compound  space group  system  method  volume [Å³/atom]  lab value
AgAuSe  Fddd, no. 70  -  PET-OMAD-S (machine-learned potential)  22  -
ordered Sn₀.₅Si₀.₅C  P6₃mc, no. 186  -  PBE  13  -
ordered Na₀.₇₅Li₀.₂₅I  P4̄3m, no. 215  -  PBEsol  41  -
CoFe  Cmmm  -  PBE  11  CoFe (Pm-3m): volume = 11.66 Å³/atom (diffraction)
rock-salt columbium carbide  -  -  PBEsol  11  volume = 11.16 Å³/atom (diffraction)
NbRu  P4/mmm, no. 123  -  SevenNet-0 (machine-learned potential)  16  volume = 15.21 Å³/atom (diffraction)
Ga₃P₂N  Cmc2₁, no. 36  uniaxial strain ∥ [001]: +1.6%  vdW-DF-cx  17  -
In5GaAsP2Sb3  Pm  -  PBE  31  -
HgZnSeTe  R3m  +2% uniaxial strain along [11-20]  LDA  27  -
ordered Sc₀.₅Ga₀.₂₅Al₀.₂₅N  R3m, no. 160  -  PET-OMat-S (machine-learned potential)  10  -
InGa2As3  I-4m2  -  PBE  26  -
HfSi₃O₈  Cmmm, no. 65  -  PBEsol  9  -